At the r²SCAN level, eta-AuSn₄ (space group Ccce, orthorhombic) shows an average volume per atom of 25.5 Å^3/atom. Experiment gives AuSn4 (Aea2) a volume of 24.84 Å³/atom (diffraction).